Relaxed structures from a DFT study of Re on Al's site in LaAlO3 (R-3c)

They can include metastable forms and reference structures, such as a clean host or a free molecule. Learned potentials proposed many of the starting structures, and made any amorphous part.

A periodic cell (Al15La16O48Re, charge +2, atomic moments summing to 1.9 μB), relaxed in r2SCAN with forces of up to 0.25 eV/Å left:
80
Lattice="-5.3688 3.0997 8.7405 -5.3688 -3.0997 -8.7405 0 -6.1993 8.7405" pbc="T T T"
La -5.354 -3.086 -5.353
Al -2.694 -1.563 -4.375
O -5.287 -4.602 -3.36
O -6.659 -2.29 -3.314
O -3.989 -2.266 -3.164
Al -5.377 -3.115 -2.185
O -6.777 -3.969 -1.229
La -5.383 -6.118 -1.123
O -4.093 -3.922 -1.055
La -7.987 -1.623 -1.134
La -2.773 -1.619 -1.123
O -5.459 -1.633 -1.005
Al -2.695 -4.662 -0.004
Al -5.378 -0.014 -0.005
Re -0.009 -0.011 -0.005
O -5.212 -7.581 0.965
O -7.974 -3.041 0.991
O -2.543 -3.01 0.968
O -9.285 -0.722 1.032
O -3.932 -0.713 1.032
O -6.659 -5.371 1.056
La -5.389 -3.12 1.094
O -6.636 -0.718 1.238
O -3.966 -5.288 1.256
O -1.272 -0.646 1.319
Al -5.373 -6.17 2.205
Al -8.029 -1.583 2.205
Al -2.724 -1.578 2.207
O -6.774 -7.103 3.115
O -9.49 -2.397 3.115
O -4.121 -2.443 3.106
O -4.092 -7.026 3.317
La -8.054 -4.656 3.284
La -2.705 -4.655 3.285
O -6.796 -2.403 3.334
O -1.433 -2.389 3.332
La -5.379 -0.032 3.278
O -5.496 -4.733 3.396
O -8.161 -0.077 3.354
O -2.819 -0.095 3.396
Al -5.379 -3.113 4.367
Al -0.01 -3.112 4.365
Al -2.694 1.537 4.366
O -7.936 -6.131 5.337
O -5.26 -1.491 5.336
O -2.595 -6.151 5.38
O -9.327 -3.837 5.401
O -3.96 -3.824 5.398
La -8.053 -1.577 5.444
O -6.665 0.8 5.416
La -5.377 -6.195 5.455
La -2.707 -1.57 5.453
O -6.637 -3.786 5.626
O -1.268 -3.832 5.614
O -3.985 0.878 5.615
Al -8.035 -4.648 6.523
Al -2.728 -4.645 6.527
Al -5.383 -0.056 6.527
O -9.485 -5.58 7.413
O -4.12 -5.508 7.493
O -6.791 -0.938 7.475
La -5.364 -3.106 7.634
O -6.826 -5.512 7.701
O -1.47 -5.501 7.698
O -2.779 -3.189 7.74
O -4.099 -0.855 7.676
O -8.212 -3.217 7.765
O -5.544 1.355 7.766
Al -2.695 -1.564 8.734
O -5.298 -4.593 9.734
O -6.663 -2.305 9.783
La -7.988 -4.606 9.863
La -2.766 -4.609 9.864
La -5.372 -0.107 9.855
O -3.977 -2.259 9.961
Al -5.38 -3.112 10.916
O -6.767 -3.962 11.897
O -4.097 -3.939 12.043
O -5.473 -1.623 12.089
La -5.399 -3.138 14.08

A periodic cell (Al39La40O120Re, charge +2, atomic moments summing to 1.9 μB), relaxed in r2SCAN:
200
Lattice="-2.6844 -4.6495 13.1107 8.0532 7.7492 8.7405 -13.4219 1.5498 4.3702" pbc="T T T"
O -1.317 2.161 3.188
O -2.882 -0.04 3.336
O 1.367 2.431 3.327
La 0.003 0.013 3.394
Re -13.422 1.548 4.371
Al -2.691 1.546 4.378
Al -8.055 1.552 4.37
O -6.737 0.693 5.431
O -1.364 0.682 5.434
O -2.502 3.131 5.41
O 2.861 3.121 5.431
La -2.692 -1.555 5.478
O -9.431 0.913 5.532
O 1.312 0.909 5.531
La -5.369 3.097 5.467
La 0.003 3.112 5.476
O -4.049 0.927 5.55
Al -5.369 0 6.558
Al -0.001 -0.002 6.578
Al -2.684 4.648 6.556
Al 2.671 4.635 6.551
O -6.691 -0.923 7.569
O -1.32 -0.922 7.584
La -2.69 1.547 7.649
O -9.366 3.736 7.581
O -4.002 3.717 7.562
O 1.363 3.731 7.577
La 5.274 6.143 7.613
O -9.366 -0.684 7.697
O -4.006 -0.694 7.688
O -10.925 1.527 7.672
La -8.041 1.543 7.656
O -5.55 1.514 7.697
O -0.173 1.519 7.692
O -6.685 3.957 7.68
O -1.319 3.958 7.681
O 4.047 3.957 7.682
O 2.531 6.165 7.686
Al -2.684 -1.553 8.747
Al -10.737 3.103 8.748
Al -5.364 3.095 8.737
Al 0.001 3.098 8.741
O -1.369 -2.43 9.812
O -13.248 0.03 9.795
La -10.726 -0.004 9.847
O -7.868 0.026 9.796
La -5.369 0.006 9.824
O -2.51 0.022 9.806
La 0.012 0.015 9.83
O -9.418 2.229 9.792
O -4.045 2.234 9.795
O 1.325 2.239 9.799
La -8.053 4.633 9.825
La -2.671 4.634 9.816
La 2.676 4.636 9.837
O -5.172 4.67 9.777
O 0.173 4.675 9.792
O -1.36 6.891 9.805
O 4.023 6.891 9.798
O -4.046 -2.191 9.922
O -6.732 2.468 9.912
O -1.359 2.463 9.906
O 1.331 7.105 9.906
O 6.675 7.169 9.966
Al -5.404 -3.081 10.9
Al -8.055 1.547 10.93
Al -2.682 1.566 10.92
Al -5.372 6.155 10.9
Al 0.019 6.187 10.917
Al 5.334 6.178 10.957
O -9.377 0.619 11.935
O -4.01 0.647 11.946
O 1.357 0.617 11.935
O -6.691 5.234 11.921
O -1.326 5.3 11.94
O 4.042 5.258 11.94
La -13.414 -1.548 12.007
La -8.069 -1.544 12.015
La -2.678 -1.441 12
La -10.739 3.095 12.021
La -5.372 3.08 12.011
La 0 3.098 12.022
La -2.595 7.669 11.974
La 2.666 7.745 12.031
O -4.018 -3.734 12.066
O -10.914 -1.586 12.066
O -5.556 -1.573 12.052
O -0.196 -1.6 12.078
O -12.056 0.86 12.054
O -6.694 0.862 12.062
O -1.327 0.855 12.054
O -8.245 3.056 12.07
O -2.853 3.076 12.053
O 2.499 3.059 12.068
O -4.007 5.514 12.059
O 1.362 5.499 12.054
O -5.637 7.636 12.057
O -0.155 7.716 12.055
Al -10.734 0.004 13.112
Al -5.374 0.003 13.114
Al 0.002 0.008 13.117
Al -8.054 4.637 13.107
Al -2.678 4.642 13.11
Al 2.683 4.641 13.111
O -7.856 6.245 14.146
La -10.718 -3.099 14.192
O -7.897 -3.071 14.168
O -2.415 -2.99 14.167
O -9.415 -0.853 14.17
O -4.045 -0.868 14.165
La -8.051 1.548 14.202
O -10.552 1.587 14.155
O -5.2 1.57 14.171
La -2.681 1.568 14.214
O 0.194 1.589 14.154
La 2.689 1.552 14.202
O -6.725 3.792 14.171
O -1.357 3.784 14.161
O 4.004 3.786 14.169
La -5.374 6.086 14.224
O -2.496 6.219 14.172
La 0.018 6.189 14.209
O 2.862 6.231 14.157
O -4.034 8.379 14.158
La -5.457 -3.023 14.251
O -6.726 -0.654 14.283
O -12.093 -0.611 14.284
O -1.36 -0.589 14.303
O -9.41 4.028 14.289
O -4.042 3.999 14.278
O 1.325 4.026 14.288
Al -13.386 -1.532 15.266
Al -8.072 -1.541 15.306
Al -2.68 -1.509 15.324
Al -10.737 3.098 15.297
Al -5.37 3.08 15.303
Al 0.004 3.099 15.294
Al -2.648 7.726 15.324
O -14.727 -2.523 16.258
O -9.383 -2.459 16.318
O -6.693 2.183 16.316
O -1.32 2.177 16.312
O -4.005 6.836 16.302
O -12.076 -2.244 16.426
O -6.692 -2.245 16.418
La -10.729 0.009 16.387
O -8.225 -0.029 16.431
La -5.381 0.012 16.406
O -2.881 -0.024 16.447
La 0.001 0.014 16.4
O -9.377 2.406 16.424
O -4.007 2.412 16.43
O 1.367 2.417 16.431
La -8.065 4.63 16.394
O -5.542 4.624 16.417
La -2.682 4.638 16.398
O -0.184 4.62 16.428
La 2.675 4.649 16.377
O 5.196 4.615 16.429
O -6.684 7.076 16.412
Al -8.053 1.548 17.482
Al 2.685 1.543 17.477
Al -2.688 1.551 17.486
Al -5.368 6.199 17.476
Al 0.001 6.197 17.482
O -10.582 -1.52 18.538
O -12.1 0.69 18.543
O -6.733 0.687 18.542
O -1.367 0.689 18.544
O -7.879 3.127 18.532
O -2.503 3.132 18.527
O -4.046 5.34 18.536
O 1.314 5.33 18.527
La -13.325 -1.498 18.611
O -9.414 0.915 18.647
O 1.315 0.91 18.643
La -5.364 3.098 18.575
La -0.01 3.101 18.566
O 2.874 3.119 18.552
O -6.732 5.569 18.639
O -4.05 0.929 18.662
O -1.361 5.568 18.654
Al -8.051 4.648 19.645
Al -10.723 0.01 19.672
Al -2.682 4.645 19.666
La -8.054 1.535 20.747
O -9.364 3.736 20.693
O -4.002 3.718 20.673
O 1.379 3.733 20.692
O -10.912 1.525 20.792
O -5.55 1.515 20.814
La -2.681 1.546 20.755
O -6.688 3.964 20.789
O -1.315 3.953 20.793
Al -5.362 3.1 21.846
Al 0.003 3.094 21.853
La -8.054 4.633 22.83
O -9.419 2.214 22.895
O -5.17 4.686 22.888
O -6.735 2.484 23.036

A periodic cell (Al15La16O48Re, atomic moments summing to 1.9 μB), relaxed in r2SCAN with forces of up to 0.20 eV/Å left:
80
Lattice="-5.3688 3.0997 8.7405 -5.3688 -3.0997 -8.7405 0 -6.1993 8.7405" pbc="T T T"
La -5.378 -3.12 -5.526
Al -2.695 -1.556 -4.371
O -5.364 -4.592 -3.378
O -4.146 -2.199 -3.328
O -6.828 -2.34 -3.161
Al -5.379 -3.103 -2.213
O -3.934 -3.865 -1.225
La -5.371 -6.139 -1.093
O -6.616 -4.004 -1.07
La -8.014 -1.606 -1.081
La -2.732 -1.575 -1.1
O -5.388 -1.616 -1.022
Al -2.695 -4.655 0.001
Al -5.38 -0.008 -0.001
Re -0.01 -0.004 0
O -5.253 -7.549 1.002
O -7.984 -3.091 1.044
O -2.65 -3.03 0.976
O -6.863 -0.636 1.012
O -4.139 -5.215 1.09
La -5.378 -3.092 1.099
O -1.658 -0.592 1.05
O -6.831 -5.474 1.182
O -9.486 -0.973 1.271
O -4.225 -0.835 1.26
Al -5.373 -6.16 2.202
Al -8.025 -1.587 2.208
Al -2.734 -1.574 2.2
O -1.202 -2.292 3.105
O -3.919 -6.913 3.184
O -6.567 -2.263 3.16
O -6.612 -7.147 3.283
La -8.066 -4.671 3.276
La -2.674 -4.671 3.288
O -3.898 -2.525 3.325
O -8.102 -0.053 3.332
La -5.378 0.013 3.294
O -5.464 -4.708 3.366
O -9.241 -2.51 3.369
O -2.75 -0.092 3.397
Al -5.381 -3.108 4.369
Al -0.011 -3.108 4.37
Al -2.693 1.542 4.369
O -8.006 -6.124 5.341
La -5.384 -6.227 5.446
O -2.657 -6.16 5.407
O -6.862 -3.688 5.418
O -1.522 -3.702 5.367
La -8.087 -1.547 5.45
O -5.3 -1.508 5.375
O -4.146 0.927 5.449
La -2.694 -1.54 5.467
O -4.193 -3.951 5.578
O -9.557 -3.923 5.634
O -6.84 0.702 5.558
Al -8.025 -4.641 6.538
Al -2.733 -4.625 6.531
Al -5.386 -0.054 6.537
O -6.534 -5.375 7.482
O -1.272 -5.242 7.466
La -5.378 -3.116 7.642
O -3.927 -0.743 7.555
O -9.099 -5.622 7.688
O -3.899 -5.578 7.723
O -2.774 -3.126 7.695
O -6.621 -0.989 7.652
O -5.496 1.34 7.732
O -8.109 -3.182 7.765
Al -2.695 -1.559 8.739
La -8.026 -4.631 9.846
O -5.367 -4.597 9.76
La -2.747 -4.616 9.818
O -4.14 -2.212 9.811
La -5.388 -0.079 9.83
O -6.824 -2.348 9.965
Al -5.38 -3.11 10.952
O -3.929 -3.876 11.898
O -6.609 -4.016 12.069
O -5.396 -1.623 12.117
La -5.378 -3.094 14.267

A periodic cell (Al39La40O120Re, charge -2), relaxed in r2SCAN:
200
Lattice="-2.6844 -4.6495 13.1107 8.0532 7.7492 8.7405 -13.4219 1.5498 4.3702" pbc="T T T"
La 0.001 -0.008 3.149
O -1.249 2.159 3.249
La -5.367 0.002 3.273
O -2.871 -0.022 3.306
O 1.429 2.502 3.295
Al -2.677 1.548 4.358
Al -8.014 1.558 4.358
O -9.433 0.912 5.448
O 1.258 0.907 5.439
O -2.5 3.115 5.434
La 0.006 3.086 5.447
La -2.669 -1.549 5.463
O -6.776 0.633 5.468
O -1.428 0.64 5.464
O -4.105 0.946 5.472
O -7.873 3.104 5.471
La -5.359 3.108 5.457
O 2.844 3.085 5.472
Al 0 -0.004 6.531
Al -5.359 0.004 6.552
Al -2.684 4.648 6.555
Al 2.682 4.646 6.551
O -6.618 -0.931 7.637
O -3.931 -0.621 7.631
La -2.675 1.545 7.638
O -10.908 1.558 7.612
La -8.046 1.563 7.637
O -0.153 1.551 7.635
O -3.944 3.702 7.611
O 1.408 3.739 7.636
O -6.628 4.024 7.649
O -1.269 4.006 7.646
O -1.248 -0.914 7.657
O -9.292 -0.605 7.657
O -5.544 1.548 7.656
O -9.306 3.744 7.654
O 4.084 4.004 7.652
La 5.383 6.221 7.685
Al -2.685 -1.554 8.749
Al -10.744 3.098 8.724
Al -5.364 3.102 8.728
Al -0.003 3.1 8.731
O -4.147 -2.16 9.795
O -13.277 -0.004 9.819
La -10.764 0.003 9.824
O -7.867 -0.004 9.838
La -5.367 0.013 9.829
O -2.524 0.01 9.822
La -0.008 0.011 9.833
O -9.481 2.161 9.805
O -4.098 2.191 9.821
O 1.267 2.197 9.823
O -6.794 2.48 9.842
O -1.413 2.455 9.825
La -8.072 4.646 9.834
O -5.167 4.644 9.782
La -2.668 4.648 9.837
O 0.155 4.648 9.825
La 2.677 4.639 9.82
O -1.422 6.834 9.831
O 1.238 7.109 9.815
O 6.461 7.101 9.828
O -1.429 -2.453 9.876
O 3.874 6.812 9.853
Al -5.452 -3.044 10.901
Al -8.068 1.548 10.924
Al -2.678 1.543 10.921
Al 2.688 1.558 10.922
Al -5.378 6.104 10.902
Al 0 6.202 10.922
Al 5.328 6.177 10.931
O -5.665 -1.444 11.937
O -6.666 5.118 11.934
O -10.92 -1.562 12.022
La -8.094 -1.553 12.013
O -0.082 -1.493 12.002
O -9.331 0.607 12
O -3.964 0.652 12.004
O 1.438 0.671 12.014
O -11.992 0.921 11.987
O -1.248 0.921 12.015
O -6.659 0.977 12.047
La -10.757 3.098 12.006
O -8.303 3.066 12.029
La -5.348 3.077 12.017
O -2.817 3.074 12.018
La 0.011 3.096 12.02
O 2.531 3.104 12.022
O -1.243 5.274 12.014
O 4.118 5.259 12.02
O -3.932 5.467 12.004
O 1.434 5.559 12.008
O -0.126 7.75 12.013
O -4.174 -3.462 12.101
La -2.669 -1.572 12.054
O -5.656 7.41 12.109
La -2.705 7.747 12.054
Al -10.748 0.003 13.096
Al -5.396 0.019 13.096
Al 0.026 0.024 13.11
Al -8.073 4.622 13.095
Al -2.663 4.624 13.108
Al 2.696 4.652 13.111
O -7.923 -3.098 14.204
La -5.376 -3.085 14.17
O -2.434 -2.935 14.181
O -9.49 -0.907 14.216
O -4.124 -0.882 14.189
O -12.171 -0.593 14.159
O -6.808 -0.627 14.202
O -1.398 -0.548 14.236
O -10.577 1.559 14.188
La -8.059 1.554 14.191
O -5.218 1.552 14.207
La -2.692 1.556 14.193
O 0.215 1.57 14.199
La 2.702 1.56 14.214
O -6.796 3.723 14.197
O -1.403 3.696 14.177
O 3.951 3.742 14.208
O -9.48 4.008 14.214
O -4.087 3.987 14.216
O 1.277 4.031 14.213
O -2.453 6.139 14.234
O -7.911 6.168 14.189
La -5.383 6.179 14.172
La 0.025 6.199 14.197
O 2.866 6.211 14.189
O -4.008 8.229 14.188
Al -13.332 -1.506 15.271
Al -8.049 -1.55 15.298
Al -2.675 -1.505 15.301
Al -5.371 3.094 15.297
Al 0.006 3.105 15.293
Al -2.642 7.719 15.299
O -11.838 -2.126 16.312
O -9.246 -2.474 16.422
O -6.609 -2.174 16.38
La -10.716 0.032 16.389
O -8.2 0.005 16.393
La -5.381 0.005 16.378
O -2.88 -0.002 16.402
La 0.015 0.005 16.378
O -6.636 2.189 16.387
O -1.267 2.17 16.368
O -9.313 2.462 16.388
O -3.954 2.452 16.393
O 1.413 2.49 16.418
La -8.046 4.641 16.388
O -5.528 4.634 16.396
La -2.693 4.635 16.383
La 2.72 4.641 16.4
O -0.201 4.659 16.365
O 5.227 4.675 16.37
O -3.913 6.814 16.414
O -6.621 7.105 16.362
O -14.33 -2.409 16.466
Al -2.69 1.547 17.479
Al -8.046 1.555 17.484
Al 2.694 1.557 17.495
Al -5.368 6.196 17.474
Al -0.003 6.2 17.47
La -13.398 -1.551 18.537
O 1.229 5.255 18.523
O -6.779 0.648 18.571
O -1.421 0.629 18.557
O -12.135 0.652 18.57
O -9.46 0.918 18.577
O -4.104 0.934 18.598
O 1.257 0.901 18.564
O -7.9 3.106 18.57
La -5.378 3.103 18.583
O -2.513 3.104 18.552
La -0.007 3.083 18.576
O 2.844 3.092 18.62
O -4.121 5.279 18.581
O -6.796 5.562 18.566
O -1.44 5.581 18.571
Al -10.728 0.009 19.667
Al -2.702 4.644 19.661
Al -8.054 4.654 19.697
O -0.186 1.548 20.744
O -10.906 1.565 20.744
O -9.343 3.745 20.741
O -3.961 3.702 20.731
O 1.328 3.771 20.735
O -6.624 3.987 20.737
O -5.552 1.527 20.789
La -8.061 1.586 20.775
La -2.695 1.552 20.756
O -1.304 4.006 20.758
La -5.397 6.181 20.769
Al -0.03 3.098 21.845
Al -5.38 3.103 21.863
O -9.475 2.144 22.911
La -2.678 4.64 22.944
O -5.167 4.677 22.9
O -6.787 2.476 22.994
La -8.052 4.654 23.213
Re -8.051 4.648 26.089

A periodic cell (Al15La16O48Re, charge +4), relaxed in HSE06:
80
Lattice="-5.3688 3.0997 8.7405 -5.3688 -3.0997 -8.7405 0 -6.1993 8.7405" pbc="T T T"
La -5.369 -3.096 -5.306
Al -2.685 -1.55 -4.369
O -5.237 -4.639 -3.284
O -6.766 -2.426 -3.275
O -4.087 -2.211 -3.264
Al -5.369 -3.1 -2.186
La -5.351 -6.034 -1.146
O -6.674 -3.957 -1.112
O -3.989 -3.806 -1.099
La -7.921 -1.648 -1.14
O -5.456 -1.564 -1.083
La -2.839 -1.614 -1.142
Al -2.685 -4.65 0.001
Al -5.37 0 0.001
Re -0.001 -0.001 0.001
O -5.156 -7.788 1.045
O -2.515 -3.037 1.038
O -6.746 -5.58 1.054
O -4.083 -5.286 1.13
O -7.907 -3.098 1.102
La -5.371 -3.102 1.131
O -9.536 -0.918 1.063
O -4.099 -0.88 1.118
O -6.826 -0.651 1.067
O -1.392 -0.555 1.086
Al -5.371 -6.141 2.226
Al -8.002 -1.578 2.226
Al -2.736 -1.581 2.228
O -6.641 -7.141 3.218
O -1.255 -2.186 3.239
O -8.229 -0.002 3.249
O -3.972 -6.85 3.286
La -2.707 -4.654 3.294
La -8.044 -4.628 3.293
O -5.558 -4.65 3.3
O -9.319 -2.454 3.272
O -3.955 -2.501 3.269
O -6.616 -2.184 3.286
La -5.357 -0.018 3.291
O -2.841 -0.027 3.305
Al -5.37 -3.1 4.372
Al -0.001 -3.1 4.371
Al -2.685 1.55 4.371
O -7.899 -6.173 5.437
La -5.383 -6.183 5.449
La -8.034 -1.546 5.449
O -5.182 -1.55 5.442
O -2.51 -6.198 5.494
O -9.484 -4.014 5.503
O -4.123 -4.016 5.457
O -6.784 -3.699 5.474
O -1.421 -3.746 5.47
La -2.696 -1.572 5.45
O -6.767 0.65 5.455
O -4.099 0.941 5.523
Al -8.003 -4.62 6.515
Al -2.737 -4.622 6.516
Al -5.368 -0.058 6.516
O -6.64 -5.32 7.623
La -5.367 -3.097 7.612
O -2.831 -3.103 7.64
O -6.656 -0.914 7.612
O -9.347 -5.645 7.657
O -3.913 -5.549 7.674
O -1.204 -5.282 7.68
O -8.223 -3.164 7.705
O -3.993 -0.62 7.688
O -5.583 1.588 7.696
Al -2.685 -1.55 8.741
O -5.283 -4.635 9.825
O -6.75 -2.393 9.841
La -7.899 -4.586 9.885
La -2.819 -4.553 9.883
O -4.065 -2.243 9.855
La -5.387 -0.165 9.887
Al -5.37 -3.099 10.928
O -6.652 -3.988 12.007
O -3.974 -3.774 12.018
O -5.503 -1.56 12.026
La -5.371 -3.102 14.05

A periodic cell (Al15La16O48Re, charge +3, net moment 1 μB), relaxed in HSE06 with forces of up to 0.12 eV/Å left:
80
Lattice="-5.3688 3.0997 8.7405 -5.3688 -3.0997 -8.7405 0 -6.1993 8.7405" pbc="T T T"
La -5.36 -3.09 -5.335
Al -2.685 -1.55 -4.369
O -5.223 -4.639 -3.286
O -6.768 -2.431 -3.277
O -4.09 -2.199 -3.26
Al -5.368 -3.102 -2.186
La -5.363 -6.066 -1.129
O -6.669 -3.971 -1.116
O -3.982 -3.794 -1.096
La -7.944 -1.648 -1.123
O -5.48 -1.567 -1.079
La -2.813 -1.605 -1.142
Al -2.685 -4.65 0.001
Al -5.37 0 0.001
Re 0 -0.001 0.001
O -2.494 -3.031 1.032
O -5.121 -7.749 1.091
O -6.755 -5.575 1.054
O -4.083 -5.258 1.139
O -7.88 -3.107 1.103
La -5.368 -3.098 1.13
O -9.5 -0.977 1.079
O -4.087 -0.882 1.108
O -6.811 -0.641 1.082
O -1.385 -0.546 1.094
Al -5.368 -6.158 2.214
Al -8.018 -1.573 2.215
Al -2.728 -1.577 2.222
O -6.642 -7.142 3.226
O -1.245 -2.174 3.234
O -3.966 -6.832 3.306
O -5.569 -4.653 3.3
La -2.703 -4.655 3.296
La -8.044 -4.636 3.29
O -9.306 -2.474 3.284
O -3.95 -2.507 3.262
O -6.617 -2.177 3.288
O -8.237 0 3.26
La -5.361 -0.02 3.291
O -2.848 -0.026 3.301
Al -5.37 -3.1 4.371
Al -0.001 -3.1 4.371
Al -2.685 1.55 4.371
O -7.891 -6.174 5.441
La -8.036 -1.545 5.446
O -5.17 -1.547 5.443
O -6.773 0.632 5.436
La -5.378 -6.18 5.451
O -2.502 -6.201 5.483
O -9.495 -4.026 5.509
O -4.122 -4.023 5.455
O -6.789 -3.693 5.48
O -1.432 -3.726 5.458
La -2.695 -1.564 5.452
O -4.097 0.942 5.516
Al -8.011 -4.623 6.52
Al -2.721 -4.627 6.528
Al -5.372 -0.041 6.529
O -9.355 -5.654 7.648
O -6.652 -5.318 7.634
La -5.371 -3.101 7.612
O -2.858 -3.092 7.639
O -6.657 -0.942 7.603
O -3.929 -5.558 7.661
O -1.239 -5.223 7.664
O -8.245 -3.169 7.71
O -3.984 -0.625 7.688
O -5.619 1.55 7.651
Al -2.685 -1.55 8.741
O -5.26 -4.633 9.821
O -6.757 -2.406 9.838
La -7.927 -4.597 9.885
La -2.796 -4.551 9.866
O -4.07 -2.228 9.859
La -5.376 -0.132 9.871
Al -5.371 -3.098 10.929
O -6.649 -4 12.002
O -3.971 -3.769 12.019
O -5.516 -1.561 12.028
La -5.378 -3.111 14.076

A periodic cell (Al15La16O48Re, charge +2, net moment 2 μB), relaxed in HSE06:
80
Lattice="-5.3688 3.0997 8.7405 -5.3688 -3.0997 -8.7405 0 -6.1993 8.7405" pbc="T T T"
La -5.372 -3.085 -5.368
Al -2.685 -1.55 -4.369
O -5.212 -4.639 -3.287
O -6.771 -2.441 -3.278
O -4.091 -2.19 -3.257
Al -5.366 -3.101 -2.187
La -5.356 -6.086 -1.111
O -6.661 -3.987 -1.117
O -3.976 -3.78 -1.092
La -7.969 -1.627 -1.126
O -5.501 -1.564 -1.081
La -2.783 -1.596 -1.126
Al -2.685 -4.65 0.001
Al -5.37 -0.001 0.001
Re 0 0 0.002
O -2.487 -3.045 1.036
O -5.087 -7.693 1.112
O -6.765 -5.573 1.06
O -4.083 -5.229 1.148
O -7.872 -3.103 1.099
La -5.369 -3.095 1.125
O -9.5 -0.987 1.077
O -4.112 -0.9 1.113
O -6.821 -0.628 1.08
O -1.439 -0.537 1.146
Al -5.364 -6.165 2.209
Al -8.026 -1.568 2.209
Al -2.714 -1.564 2.21
O -6.645 -7.142 3.235
O -1.248 -2.175 3.248
O -3.959 -6.805 3.327
O -5.581 -4.65 3.298
La -2.692 -4.651 3.295
La -8.048 -4.639 3.29
O -9.307 -2.48 3.276
O -3.945 -2.513 3.259
O -6.618 -2.164 3.289
O -8.258 0.006 3.25
La -5.363 -0.012 3.291
O -2.872 -0.027 3.318
Al -5.37 -3.1 4.371
Al -0.001 -3.099 4.371
Al -2.685 1.55 4.371
O -7.866 -6.173 5.424
O -5.157 -1.55 5.445
La -8.048 -1.548 5.448
O -6.78 0.605 5.415
La -5.374 -6.189 5.452
O -2.48 -6.206 5.492
O -9.491 -4.025 5.494
O -4.121 -4.034 5.454
O -6.794 -3.687 5.485
O -1.431 -3.721 5.467
La -2.688 -1.561 5.452
O -4.093 0.942 5.508
Al -8.025 -4.636 6.533
Al -2.714 -4.632 6.533
Al -5.375 -0.035 6.533
O -9.3 -5.664 7.596
O -6.627 -5.299 7.63
La -5.371 -3.103 7.618
O -2.868 -3.097 7.643
O -6.657 -0.97 7.594
O -5.653 1.494 7.63
O -3.919 -5.57 7.663
O -1.24 -5.215 7.665
O -8.253 -3.155 7.706
O -3.974 -0.627 7.682
Al -2.685 -1.55 8.741
O -5.24 -4.636 9.824
O -6.763 -2.42 9.835
La -7.961 -4.604 9.867
La -2.77 -4.574 9.868
O -4.078 -2.213 9.859
La -5.384 -0.114 9.853
Al -5.373 -3.098 10.93
O -6.649 -4.011 11.998
O -3.967 -3.758 12.02
O -5.526 -1.56 12.029
La -5.366 -3.117 14.109

A periodic cell (Al15La16O48Re, charge +1, net moment 3 μB), relaxed in HSE06:
80
Lattice="-5.3688 3.0997 8.7405 -5.3688 -3.0997 -8.7405 0 -6.1993 8.7405" pbc="T T T"
La -5.372 -3.099 -5.411
Al -2.685 -1.55 -4.369
O -5.204 -4.635 -3.292
O -6.773 -2.444 -3.282
O -4.092 -2.182 -3.253
Al -5.369 -3.1 -2.189
La -5.362 -6.119 -1.111
O -6.656 -4.005 -1.123
O -3.971 -3.768 -1.091
La -7.989 -1.604 -1.105
O -5.515 -1.566 -1.08
La -2.767 -1.581 -1.108
Al -2.685 -4.65 0.001
Al -5.37 0 0.001
Re -0.001 -0.001 0.001
O -2.483 -3.053 1.038
O -5.073 -7.68 1.109
O -6.767 -5.589 1.051
O -7.842 -3.118 1.108
La -5.367 -3.098 1.119
O -9.476 -1.036 1.122
O -4.137 -0.916 1.12
O -6.814 -0.616 1.083
O -4.086 -5.221 1.151
O -1.511 -0.534 1.169
Al -5.364 -6.171 2.205
Al -8.031 -1.57 2.206
Al -2.711 -1.559 2.206
O -6.644 -7.164 3.22
O -3.96 -6.802 3.327
O -5.597 -4.656 3.298
La -2.686 -4.654 3.292
La -8.057 -4.649 3.288
O -9.29 -2.502 3.296
O -3.94 -2.528 3.256
O -6.611 -2.155 3.289
O -1.243 -2.178 3.252
O -8.259 0.003 3.263
La -5.37 -0.001 3.287
O -2.899 -0.037 3.342
Al -5.37 -3.1 4.371
Al -0.001 -3.1 4.371
Al -2.685 1.55 4.371
O -7.84 -6.162 5.4
O -1.449 -3.698 5.446
O -5.143 -1.544 5.445
O -6.78 0.602 5.415
La -5.369 -6.199 5.456
O -2.48 -6.203 5.479
O -9.496 -4.022 5.49
O -4.129 -4.045 5.453
O -6.8 -3.672 5.486
La -2.682 -1.55 5.454
La -8.054 -1.545 5.451
O -4.096 0.964 5.522
Al -8.028 -4.641 6.536
Al -2.708 -4.63 6.537
Al -5.375 -0.029 6.538
O -9.228 -5.665 7.573
O -6.602 -5.283 7.623
O -1.263 -5.164 7.621
La -5.372 -3.102 7.624
O -2.897 -3.082 7.634
O -6.654 -0.979 7.591
O -5.666 1.48 7.633
O -3.925 -5.583 7.659
O -8.256 -3.147 7.704
O -3.972 -0.611 7.691
Al -2.685 -1.55 8.741
O -5.224 -4.634 9.822
La -2.75 -4.596 9.847
O -6.768 -2.432 9.833
La -7.973 -4.619 9.85
O -4.083 -2.194 9.865
La -5.377 -0.08 9.853
Al -5.37 -3.1 10.931
O -6.648 -4.018 11.995
O -3.966 -3.756 12.024
O -5.535 -1.565 12.034
La -5.367 -3.102 14.153
